With PET-OMat-S (machine-learned potential), we obtain for Mn2NiAuBi2 [R3m, rhombohedral] a bulk modulus B0 of 75 GPa.
With r²SCAN, we obtain for rhombohedral elemental antimony a mass density of 6.422 g/cm3, a nearest-neighbor distance averaged over all atoms of 2.928 angstrom, a unit-cell parameter a of 4.345 angstrom, a unit-cell parameter c of 11.55 angstrom and a minimum distance from Sb to any other atom of 2.928 angstrom. When it is measured, the density is 6.691 g/cm³ (293 K) and a = 4.307, c = 11.273 Å (rhombohedral, hexagonal axes).
Calculations on L12 tantalum trialuminide with GGA-PBEsol (remark: doubtful: it includes the strain energy of another functional's geometry) yield a ΔHf of -0.15 eV per atom. When TaAl3 (I4/mmm) is measured, the formation enthalpy is -95.3 kJ/mol (298 K, Knudsen effusion mass spectrometry).
Calculations on ordered Zr0.5Ti0.5N [R-3m, rhombohedral] with DFT-LDA yield a ΔHf of -2.21 eV per atom.
Calculations on kesterite-type copper zinc tin sulphide with revPBE yield a lowest zone-center optical phonon frequency (negative if imaginary) of 68.21 cm-1.
With PBE+U, we obtain for Ba3Cr4O9 [R-3, rhombohedral] a volume per atom of 13.3 Å^3/atom.
With GGA-PBEsol, we obtain for Tl3Br2I [P-6m2, hexagonal] (+1% uniaxial deformation along [0001]) a mean transverse normal strain of -0.512 %.
Calculations on Mg2TiSiO6 [R3, rhombohedral] (at a pressure of 3 GPa) with GGA-PBE yield a volume per atom of 9.6 Å^3/atom.
Calculations on K5AgSe3 [P-62m, hexagonal] with SevenNet-l3i5 (machine-learned potential) yield a bulk modulus B0 of 20 GPa.
Calculations on lanthanum lutetium oxide [P-3m1, trigonal] with GGA-PBEsol yield a unit-cell parameter a of 3.741 angstrom, a unit-cell parameter c of 11.55 angstrom, a mass density of 8.583 g/cm3 and a nearest-neighbor distance averaged over all atoms of 2.293 angstrom.
With PET-OMat-S+D3(BJ) (machine-learned potential), we obtain for In2GaSb3 [Cc] (-1% biaxial strain in the (010) plane) an energy difference ΔE with respect to the unstrained lattice of 1.723 meV per atom and a mean in-plane stress (negative in compression) of -0.842 GPa.
With HSE06@PBE, we obtain for SnSi4C5 [Imm2] (-4.5% biaxial strain in the (001) plane) a calculated electronic band gap of 1.16 eV.
Calculations on Na3CaLaSe4 [P-43m, cubic] with SevenNet-l3i5 (machine-learned potential) yield a polycrystalline longitudinal sound velocity of 3.982 km s⁻¹, a transverse acoustic velocity vT in polycrystalline form of 1.793 km s⁻¹ and a Debye temperature from elastic wave velocities of 187.9 K.
Calculations on rhombohedral lanthanum gallium oxide ((0001) in-plane biaxial strain of -0.75%) with GGA-PBEsol yield a unit-cell parameter a of 5.485 angstrom, a unit-cell parameter c of 13.34 angstrom, a mass density of 7.354 g/cm3, a nearest-neighbor distance averaged over all atoms of 2.051 angstrom, a shortest Ga nearest-neighbour distance of 1.967 angstrom and a distance from Ga to its farthest first-shell neighbor of 1.967 angstrom. In the lab, unstrained LaGaO3 (high-temperature, LaAlO3 type, R-3c) shows a = 5.579, c = 13.54 Å (high-temperature phase, hexagonal axes). In the lab, unstrained LaGaO3 (perovskite, Pnma) shows a density of 7.208 g/cm³ (from unit-cell volume).
With GGA-PBEsol, we obtain for manganese monotelluride [P63/mmc, hexagonal] ((0001) in-plane biaxial strain of +2%) a ⟨vF⟩ of 3.219 10⁵ m/s, a largest on-site spin moment of 3.642 Bohr magnetons, an energy difference ΔE with respect to the unstrained lattice of 2.921 meV per atom and a mean in-plane stress (negative in compression) of 1.363 GPa. In experiments on MnTe (P63/mmc), the ordered moment is 4.62 μB (for Mn, at 2 K, by neutron diffraction, on a single crystal).
Calculations on Nb2MoN3 [P-6m2] (+1.5% uniaxial strain along [1-100]) with r²SCAN yield a near-Fermi-level density of states (DOS, window half-width ≈ 0.4 eV) of 0.355 states/eV per atom, an energy difference ΔE with respect to the unstrained lattice of 3.781 meV per atom and a uniaxial stress (+ tensile, − compressive) of 7.290 GPa.
With EAM (force field), we obtain for CoPd2Ni [Cmmm, orthorhombic] a lowest zone-center optical phonon frequency (negative if imaginary) of 53.09 cm-1.
Calculations on YGaN2 [P-4m2, tetragonal] with GGA-PBEsol yield an effective mass of electrons of 0.22 mₑ.
Calculations on BaPbHf2O6 [P4/mmm] with GGA-PBEsol yield a volume per atom of 14.1 Å^3/atom.
With SCAN, we obtain for Fe5Rh4Ir [P4/m, tetragonal] a near-Fermi-level density of states (DOS, window half-width ≈ 0.2 eV) of 0.815 states/eV per atom, a spin polarisation near the Fermi level of -79.76 % and a largest on-site spin moment of 3.411 Bohr magnetons.
With MACE-MPA-0+D3(BJ) (machine-learned potential), we obtain for Hf2TiSnS8 [Cm, monoclinic] (+3% equibiaxial strain in (100), other strain components zero) an energy difference ΔE with respect to the unstrained lattice of 20.24 meV per atom and a mean in-plane stress (negative in compression) of 4.774 GPa.
Calculations on half-Heusler ScAuSn [F-43m, cubic] (+3% uniaxial deformation along [001]) with DFT-LDA (remark: doubtful: the gap is so narrow that the bands may be crossed or inverted) yield a calculated smallest valence-to-conduction band gap at the same k-point of 1.046 eV.
With AM05, we obtain for Cd2AsI [P3m1] a bulk modulus B0 of 20 GPa.
Calculations on KLiTa2O6 [R3, rhombohedral] (at a pressure of 6 GPa) with GGA-PBE yield a hole effective mass (harmonic mean over directions) of 2.262 mₑ.
With HSE06@PBE, we obtain for ordered W0.5Mo0.5S2 [P-6m2, hexagonal] ((0001) in-plane biaxial strain of -1.5%) a calculated electronic band gap of 1.32 eV. Experimentally, unstrained W0.5Mo0.5S2 (alloy, P63/mmc) has a band gap of 1.4 eV (photoluminescence at ambient conditions).
Calculations on Mn3CuAu2Sn2 [Amm2, orthorhombic] (ε = +2% along [100], all other strain components zero) with GGA-PBE yield a net magnetic moment μ of 1.32 μB per atom.
Calculations on ordered PbS0.25Se0.75 [P-6m2, hexagonal] with GGA-PBEsol yield a volume per atom of 34.1 Å^3/atom.
With r²SCAN, we obtain for B2 nickel monoaluminide a ΔHf of -0.70 eV per atom. In the lab, it shows a formation enthalpy of -28.3 kcal/mol, or -0.614 eV/atom (CsCl type, 298 K).
Calculations on Al3InN4 [Cm] (+1.5% uniaxial strain along [010], other dimensions held) with GGA-PBEsol yield a calculated electronic band gap of 2.22 eV.
With SevenNet-0 (machine-learned potential), we obtain for Ti2TaVSi4 [Pmm2, orthorhombic] ((001) in-plane biaxial strain of +1%) (remark: doubtful: it relaxed to a cell whose proportions differ from the given one's by over 8%) a volume per atom of 15.3 Å^3/atom.
With GFN1-xTB (tight binding), we obtain for PbSi4Ge5 [I-4m2, tetragonal] ((001) in-plane biaxial strain of -1%) (remark: doubtful: the gap is so narrow that the bands may be crossed or inverted) a calculated electronic band gap of 0.02 eV.
Calculations on Hg2Cd4Se5Te [P3m1, trigonal] with Stillinger-Weber (force field) yield a Hill shear modulus of 24.32 GPa, an E_VRH of 62.78 GPa, an elastic stiffness c11 of 82.49 GPa, an elastic stiffness c12 of 33.68 GPa, an elastic stiffness c13 of 31.88 GPa and an elastic stiffness c33 of 90.64 GPa.